DFT results

Q: What does LDA give for trigonal ScInAlN₃ [P3m1, no. 156] (-1.5% uniaxial deformation along [11̄00])?
A: The energy relative to the unstrained cell is 2.792 meV/atom and the uniaxial stress, positive in tension is -5.585 GPa.

Task: estimate the r2SCAN result for tetragonal NaBiS₂ [I4₁/amd, no. 141] ((001) plane strained biaxially by +3%, remaining dimensions unchanged).
Answer: calculated smallest direct gap 1.217 eV
Experimentally, NaBiS2 (alloy, Fm-3m) has a band gap of 1.4 eV (nanostructure, optical absorption).

Q: What does LAK give for hexagonal TaMoN₂ [P6̄, no. 174]?
A: The calculated band gap is 0.00 eV.

Task: estimate the LDA result for rhombohedral PtNiCu₃ [R3m, no. 160] ((0001) plane strained biaxially by +3%, remaining dimensions unchanged).
Answer: density of states within about 0.2 eV of the Fermi level 0.851 states/eV per atom, spin polarisation near the Fermi level -40.55 % and largest spin moment on one atom 0.376 μB

Q: What does PBEsol+SOC give for Heusler LiNi₂Sn?
A: The density of states within about 0.2 eV of the Fermi level is 0.641 states/eV per atom and the mean Fermi velocity is 5.155 10⁵ m/s.

Q: What does PBEsol give for rhombohedral Co₂Ni₂Cu [R3̄m, no. 166]?
A: The density of states within about 0.2 eV of the Fermi level is 1.090 states/eV per atom, the spin polarisation near the Fermi level is -69.65 % and the largest spin moment on one atom is 1.621 μB.

Task: estimate the MACE-MPA-0 (machine-learned potential) result for cubic Ni₃Fe [Fm3̄m, no. 225].
Answer: volume 11.2 Å³/atom
In experiments on Ni3Fe (Pm-3m), the volume is 11.14 Å³/atom (diffraction).

Q: What does PBE give for tetragonal SnGeN₂ [I4̄2d, no. 122]?
A: The formation energy is 0.40 eV/atom.